Simulation summary

ScGaN2 [P-4m2] by HSEsol → calculated E_g (direct) 4.030 eV
ZnSe by mBJ → calculated E_g (direct) 2.869 eV [observed: band gap 2.6 eV (300 K)]
BaCO3 [R3m], +4.5% axial strain along [0001] at fixed cross-section by GGA-PBEsol → calculated E_g (direct) 4.482 eV
wurtzite GaN [P63mc] by GGA-PBEsol → calculated E_g (direct) 1.896 eV [observed: band gap 3.4 eV (wurtzite, optical)]